Computed values

[r2SCAN] ScMnB4 in Pbam: density = 4.51 g/cm³, energy above competing phases = -28 meV/atom, cohesive energy = 6.05 eV/atom, states at Fermi level = 0.25 per eV per atom
[r2SCAN+rVV10] NbVS4 in Pmma: formation energy = -1.13 eV/atom
[r2SCAN] W4Cr in R-3m: volume = 15.1 Å³/atom
[r2SCAN+U+rVV10] Co2B6O9F3(NO3) in P3: formation energy = -2.16 eV/atom
[r2SCAN] D03 FeCo3, (1 0 0) surface: surface energy = 2.68 J/m2
[an optimally tuned hybrid (PBE-based, with a spin-orbit correction)] LaAlO3 (lanthanum aluminate) in C2/c: computed excess of the least direct gap over the band gap, by the optimally tuned hybrid = 0.03 eV
[r2SCAN] MgSc2S4 (magnesium scandium sulfide) in Fd-3m: volume = 21.6 Å³/atom [observed: volume 21.43 Å³/atom (diffraction)]
[r2SCAN] BaSnSb2S6 in P-1: formation energy = -0.81 eV/atom
[r2SCAN] BaCo4N2 in I4_1/amd: volume = 13.9 Å³/atom
[r2SCAN+rVV10] TbInZrS5 in P4/nmm: formation energy = -1.45 eV/atom
[r2SCAN] Ba3Fe2B4C4AsP in Aea2: largest atomic moment = 2.70 μB, magnetisation = 0.00 T, size of the spin polarisation at Fermi level = 0.00 %, lead of parallel spins over the best other order = -275.8 meV per magnetic atom
[r2SCAN+rVV10] GeV3OS4 in P3: magnetic moment = 0.02 μB/atom
[r2SCAN] CsRbPa2Te6 in Fm-3m: density = 5.74 g/cm³, energy above competing phases = 14 meV/atom, cohesive energy = 3.93 eV/atom
[HSE06] Zr7O10(NO)F9 in P3c1: formation energy = -3.23 eV/atom
[r2SCAN+rVV10] TeSO in P2_1: volume = 22.8 Å³/atom
[HSE06] DyFeO3 in R3c: mean linear thermal expansion at 300 K in the full quasi-harmonic approximation by HSE06 = 6.3 10⁻⁶/K, share of the positive part of the expansion at 300 K that modes with a negative Grüneisen parameter cancel, by HSE06 = 4 %
[r2SCAN] CuMnO2 in C2/m: volume = 11.4 Å³/atom [observed: volume 11.38 Å³/atom (diffraction)]
[r2SCAN] Ti2MnGa in F-43m: computed band gap = 0.00 eV
[HSE06+D3] CoMoF7 in Imma: magnetic moment = 0.00 μB/atom
[r2SCAN] PX-phase lead titanate: shear modulus = 42 GPa, Young's modulus = 104 GPa [observed: PbTiO3 (P4mm): Young's modulus 81 GPa (298 K)]
[r2SCAN+rVV10] LiLaCdTeO6 in R3, (10-11) surface (remark: perhaps lowered by a distortion): surface energy = 1.10 J/m2
[r2SCAN] ScNiSi3 in Cmmm: volume = 15.1 Å³/atom
[DD-r2SCANH with spin-orbit coupling] Ba2GaSbO6 in Fm-3m: excess of the least direct gap over the band gap by DD-r2SCANH = 0.00 eV
[r2SCAN+rVV10] VMoS4F in P1: volume = 17.6 Å³/atom
[HSE06] Li2SiO3 (lithium metasilicate) in Cmc2_1: computed least direct gap = 7.51 eV
[r2SCAN+rVV10] LaBiRuO5 in P4/nmm: largest atomic moment = 0.84 μB, magnetisation = 0.00 T, lead of parallel spins over the best other order = -20 meV per magnetic atom
[PBEsol] Fe5Pt3 in Cmmm: shear modulus = 80 GPa, Young's modulus = 212 GPa
[r2SCAN+rVV10] Pd3Hg5Te in P-4m2: formation energy = -0.16 eV/atom
[r2SCAN] LiMnP in Pbam: shear modulus = 43 GPa, Young's modulus = 103 GPa
[r2SCAN] BaRh2Ge2As4 in P-1: formation energy = -0.50 eV/atom
[r2SCAN+U+rVV10] MnRuO3(SO4) in Cmc2_1 (remark: the magnetic order is undecided): magnetic moment = 0.30 μB/atom
[HSE06] K9SrMo5ReO24 in P1: computed band gap = 4.95 eV